DFT results

Within r²SCAN, Ta7Ni in I4/mmm is found to have a lattice constant a of 4.561 Å, a lattice constant c of 13.21 Å, a density of 16.02 g/cm³, a mean distance to the nearest neighbour of 2.795 Å, a shortest distance from Ni to its first shell of neighbours of 2.788 Å and a longest distance from Ni to its first shell of neighbours of 2.788 Å.
Within r²SCAN, Sc2Ni2Zn in Immm (at 4 GPa) is found to have a lattice constant a of 4.043 Å, a lattice constant b of 5.098 Å, a lattice constant c of 7.372 Å, a density of 5.960 g/cm³, a mean distance to the nearest neighbour of 2.455 Å and a shortest distance from Ni to its first shell of neighbours of 2.327 Å.
Within r²SCAN, ordered Hf<sub>0.75</sub>Zr<sub>0.25</sub>O<sub>2</sub> in Pmmm, No. 47 is found to have a lattice constant a of 3.570 Å, a lattice constant b of 5.048 Å, a lattice constant c of 7.139 Å, a density of 9.742 g/cm³ and a mean distance to the nearest neighbour of 2.181 Å.
Ba<sub>3</sub>Sn<sub>2</sub>O<sub>7</sub> in Cmmm, No. 65 was studied in HSE, where its lattice constant a equals 4.136 Å, its lattice constant b equals 22.89 Å, its lattice constant c equals 4.074 Å, its density equals 6.558 g/cm³, its mean distance to the nearest neighbour equals 2.248 Å and its shortest distance from Ba to its first shell of neighbours equals 2.814 Å.
InAl7N2P6 in Pmm2 (-1.2% uniaxial strain along [010]) was studied in r²SCAN, where its lattice constant a equals 3.708 Å, its lattice constant b equals 7.367 Å, its lattice constant c equals 10.53 Å, its density equals 2.988 g/cm³, its mean distance to the nearest neighbour equals 2.167 Å and its shortest distance from Al to its first shell of neighbours equals 1.975 Å.
PbCd2STe2 in Imm2 (+1% biaxial strain in the (001) plane) was studied in HSE, where its lattice constant a equals 4.534 Å, its lattice constant b equals 4.811 Å, its lattice constant c equals 19.54 Å, its density equals 5.605 g/cm³, its mean distance to the nearest neighbour equals 2.766 Å and its shortest distance from Te to its first shell of neighbours equals 2.823 Å.
C<sub>7</sub>H<sub>5</sub>NS<sub>5</sub> in P-1, No. 2 (under uniaxial strain of -1% in the [100] direction) was studied in r2SCAN+D3(BJ), where its lattice constant a equals 3.962 Å, its lattice constant b equals 10.28 Å, its lattice constant c equals 12.11 Å, its density equals 1.782 g/cm³, its mean distance to the nearest neighbour equals 1.340 Å and its shortest distance from S to its first shell of neighbours equals 1.352 Å.
BaPtCdGa<sub>2</sub> in I-4m2, No. 119 (under uniaxial strain of -2.25% in the [110] direction) was studied in r²SCAN, where its lattice constant a equals 4.567 Å, its density equals 8.438 g/cm³, its mean distance to the nearest neighbour equals 2.811 Å, its shortest distance from Ba to its first shell of neighbours equals 3.487 Å, its longest distance from Ba to its first shell of neighbours equals 3.580 Å and its mean transverse strain equals 0.960 %.
Within GGA-PBEsol, Ce2PdIn8 in P4/mmm (at 1 GPa) is found to have a lattice constant a of 4.632 Å, a lattice constant c of 11.97 Å, a density of 8.440 g/cm³, a mean distance to the nearest neighbour of 3.007 Å, a shortest distance from Ce to its first shell of neighbours of 3.196 Å and a longest distance from Ce to its first shell of neighbours of 3.700 Å. When Ce2PdIn8 (tetragonal Ho2CoGa8 type, P4/mmm) at ambient pressure is measured, a = 4.688, c = 12.203 Å (single crystal, single-crystal X-ray diffraction).
CS<sub>14</sub> in R-3m, No. 166 (at 3 gigapascals) was studied in r2SCAN+D3(BJ), where its lattice constant a equals 10.17 Å, its lattice constant c equals 10.97 Å, its density equals 2.339 g/cm³, its mean distance to the nearest neighbour equals 1.949 Å, its shortest distance from C to its first shell of neighbours equals 1.550 Å and its longest distance from C to its first shell of neighbours equals 1.550 Å. In experiments on CS14 (R-3m) at ambient pressure, a = 10.668, c = 11.551 Å (diffraction).
Fe<sub>3</sub>Co<sub>3</sub>PdNi<sub>5</sub> in Pmm2, No. 25 (at 8 gigapascals) was studied in GGA-PBEsol, where its lattice constant a equals 3.493 Å, its lattice constant b equals 3.529 Å, its lattice constant c equals 10.42 Å, its density equals 9.617 g/cm³, its mean distance to the nearest neighbour equals 2.438 Å and its shortest distance from Co to its first shell of neighbours equals 2.420 Å.
Within r²SCAN, TiRhPtCu in Pmmm, No. 47 (at 1.5 gigapascals) is found to have a lattice constant a of 3.519 Å, a lattice constant b of 3.867 Å, a lattice constant c of 4.029 Å, a density of 12.40 g/cm³, a mean distance to the nearest neighbour of 2.614 Å and a shortest distance from Ti to its first shell of neighbours of 2.614 Å.